{"compound": "Cd4SSe3", "space_group": "Pmmm", "method": "r2SCAN meta-GGA", "ρ [g cm⁻³]": 6.689, "mean nearest-neighbour distance [Å]": 2.788, "a-axis lattice constant [Å]": 3.978, "b [Å]": 5.632, "length of lattice vector c [Å]": 7.964, "mean distance d_avg of the 6 nearest atoms from the Cd site [Å]": 2.815}
{"compound": "Zr5FeSb3", "space_group": "P63/mcm, No. 193", "method": "DFT (PBE)", "magnetization M [Bohr magnetons per atom]": 0.2}
{"compound": "FeCoPtNi", "space_group": "Pmm2", "system": "+0.8% uniaxial strain along [010]", "method": "DFT (PBEsol)", "magnetization M [Bohr magnetons per atom]": 1.4, "experimental value": "unstrained Fe0.25Co0.25Ni0.25Pt0.25 (alloy, Fm-3m): saturation moment per atom = 1.456 μB (50 K, isothermal magnetization curve)"}
{"compound": "PbZnSSe", "space_group": "P3m1, No. 156", "system": "same cell size and shape as CdZnSSe", "method": "HSE06@PBE", "theoretical minimum vertical band gap [eV]": 1.708}
{"compound": "MgZnO2", "space_group": "P-4m2", "method": "optB88-vdW", "V/N [Å³/atom]": 12}
{"compound": "LaYSc2O6", "space_group": "P-3m1, No. 164", "method": "DFT (PBEsol)", "theoretical minimum vertical band gap [eV]": 3.258}
{"compound": "LiMoP2O8", "space_group": "P21/c", "method": "DFT (PBE)", "V/N [Å³/atom]": 12}
{"compound": "AuAg4", "space_group": "Ccce, No. 68", "system": "same cell size and shape as AuSn4", "method": "r2SCAN meta-GGA", "mean nearest-neighbour distance [Å]": 2.791}